How well do first-principles methods describe Cu2V2O7 (C2/c)?

Density: calculated: r2SCAN+U 4.28 g/cm³; DFT (r2SCAN) 4.26 g/cm³ | expt.: 3.86 g/cm³ (β (ziesite), measured specific gravity, synthetic); 3.869 g/cm³ (β (ziesite), calculated from X-ray cell)
Volume: calculated: DFT (r2SCAN) 12.09 Å³/atom; r2SCAN+U 12.02 Å³/atom | expt.: 13.30 Å³/atom (diffraction)
Band gap: calculated: r2SCAN+U 1.61 eV; DFT (r2SCAN) 0.96 eV; hybrid DFT (HSE06) 2.77 eV | expt.: 2.22 eV (powder, diffuse reflectance)